First-principles data

At the GGA-PBE level, Sc$_2$Pb [P6$_3$/mmc, #194] shows a mean density of states in a window of roughly ±0.2 eV centred on E$_F$ of 1.684 states/eV per atom.
According to GGA-PBE, BST50 [I4mm, #107] (ε$_{biax}$ = +2.4% in the (001) plane) (remark: doubtful) has a m$_h$* (harmonic average over directions) of 1.187 m_0.
According to PET-OMat-S (machine-learned potential), CoCuAl [F-43m] has a polycrystalline longitudinal elastic wave velocity v$_l$ of 4.614 km s⁻¹, a transverse sound velocity v$_t$ of the polycrystalline aggregate of 0.799 km s⁻¹ and a Debye temperature Θ$_D$ from the average sound velocity of 112.7 K.
According to PBE0@PBE, HfZr3O8 [P-4m2] (+1.5% biaxial strain in the (001) plane) has a calculated electronic band gap of 6.58 eV.
According to AM05, NbTi$_3$C$_4$ [Pmmm, #47] (remark: doubtful: the k-mesh, or the interpolation on it, may be too coarse) has a mean density of states in a window of roughly ±0.2 eV centred on E$_F$ of 0.243 states/eV per atom.
At the GGA-PBE level, a sheet of CuAlPBr (under an in-plane biaxial strain of -0.5%) shows a mean nearest-neighbour (NN) spacing of 2.357 angstrom, a thickness excluding van der Waals radii of 3.708 angstrom, a smallest first-neighbour distance of aluminum of 2.221 angstrom and a distance from Al to its farthest first-shell neighbor of 2.221 angstrom.
According to GGA-PBE, YNbO4 [Cmmm] has a m$_h$* (harmonic average over directions) of 2.359 m_0, a VRH shear modulus G of 76.03 GPa and a VRH Young's modulus of 198.2 GPa.
According to LDA, NbMn$_2$ Laves phase has a mean density of states in a window of roughly ±0.4 eV centred on E$_F$ of 1.435 states/eV per atom.
At the MACE-MPA-0 (machine-learned potential) level, Ga$_2$CS [R3m, #160] shows a C$_{44}$ of 27.99 GPa, an isotropic Poisson ratio (VRH) of 0.266, a polycrystalline longitudinal elastic wave velocity v$_l$ of 5.212 km s⁻¹, a transverse sound velocity v$_t$ of the polycrystalline aggregate of 2.942 km s⁻¹ and a Debye temperature Θ$_D$ from the average sound velocity of 387.3 K.
According to GGA-PBE, Sc$_2$TiFe$_2$Ge$_3$ [Cmcm, #63] has a volume per atom of 16.1 Å3/atom.
According to GGA-PBEsol, Mo$_2$Si$_5$C$_7$ [R3m, #160] (ε$_{biax}$ = +2% in the (0001) plane) has an a-axis lattice constant of 3.153 angstrom, a lattice parameter c of 55.08 angstrom, a theoretical density of 4.373 g cm⁻³, a mean nearest-neighbour (NN) spacing of 1.923 angstrom, a smallest first-neighbour distance of silicon of 1.889 angstrom and a distance from Si to its farthest first-shell neighbor of 1.920 angstrom.
According to LDA, HfTi$_2$C$_3$ [C2/m, #12] (remark: doubtful: it includes the strain energy of another functional's geometry) has a ΔE$_f$ of -0.89 eV per atom.
According to GGA-PBE, PtPdSi [P6$_3$/mmc, #194] (lattice parameters set to PtNiSi values) has a mean density of states in a window of roughly ±0.2 eV centred on E$_F$ of 0.476 states/eV per atom.
At the LAK level, AgP2 [P21/c] shows a calculated minimum direct energy gap of 1.123 eV.
At the SevenNet-0 (machine-learned potential) level, PtNi$_3$Ge$_2$Si$_2$ [Pm, #6] (remark: without LO-TO splitting) shows a maximum zone-center phonon frequency (no LO-TO splitting) of 360 cm^-1.
According to PET-OMAD-S (machine-learned potential), ordered CdSe$_{0.5}$Te$_{0.5}$ [P3m1, #156] (-2% uniaxial deformation along [1$\bar{1}$00]) has an E(ε) − E(0) of 1.409 meV/atom and a uniaxial stress (tension positive) of -0.723 GPa.
At the HSE06@PBE level, Pb$_2$BiNbO$_6$ [Pmm2, #25] shows a calculated electronic band gap of 2.30 eV.
According to GGA-PBEsol, a sheet of ZrSSe (remark: doubtful) has an ionization potential (IP) of 5.80 eV.
According to r²SCAN, ordered MoGe$_{0.5}$Si$_{1.5}$ [Amm2, #38] (+0.8% uniaxial deformation along [100]) has a volume per atom of 13.9 Å3/atom.
At the WC level, MoVN$_2$ [P4/mmm, #123] (lattice parameters set to NbVN$_2$ values) shows a mean density of states in a window of roughly ±0.2 eV centred on E$_F$ of 0.822 states/eV per atom, a mean carrier speed at the Fermi energy of 3.812 10⁵ m/s, a spin polarization near the Fermi level of 17.20 % and a largest atomic spin magnetic moment of 0.605 Bohr magnetons.
According to GGA-PBEsol, Zn$_4$S$_3$O [P3m1, #156] (ε$_{biax}$ = +1% in the (0001) plane) has an a-axis lattice constant of 3.697 angstrom, a lattice parameter c of 11.80 angstrom, a theoretical density of 4.443 g cm⁻³, a mean nearest-neighbour (NN) spacing of 2.190 angstrom, a smallest first-neighbour distance of zinc of 1.952 angstrom and a distance from Zn to its farthest first-shell neighbor of 2.319 angstrom.
According to GGA-PBEsol, Chevrel-phase Mo$_6$InSe$_8$ (ε$_{biax}$ = +2% in the (0001) plane) has an a-axis lattice constant of 9.619 angstrom, a lattice parameter c of 11.77 angstrom, a theoretical density of 6.983 g cm⁻³, a mean nearest-neighbour (NN) spacing of 2.546 angstrom, a smallest first-neighbour distance of selenium of 2.500 angstrom and a distance from Se to its farthest first-shell neighbor of 2.712 angstrom.
According to GGA-PBEsol, Ca2CuO2Cl2 [I4/mmm] has an a-axis lattice constant of 3.830 angstrom, a lattice parameter c of 14.91 angstrom, a theoretical density of 3.745 g cm⁻³ and a mean nearest-neighbour (NN) spacing of 2.307 angstrom. When Ca2CuO2Cl2 (I4/mmm) is measured, a = 3.867, c = 15.041 Å (tetragonal K2NiF4-type, 300 K, diffraction).
At the rigid-ion Morse (force field) level, MgZn$_5$O$_6$ [P3m1, #156] shows a bulk modulus B$_0$ of 145 GPa.